1. Cd4Hg2Se2Te3S (C2): PBEsol (remark: doubtful: it relaxed to a cell whose proportions differ from the given one's by over 8%) volume 30.6 Å3/atom
2. CsCl-type CoZr: HSEsol (remark: not the ground state) volume 16.5 Å3/atom [experimental value: volume 16.09 Å³/atom (diffraction)]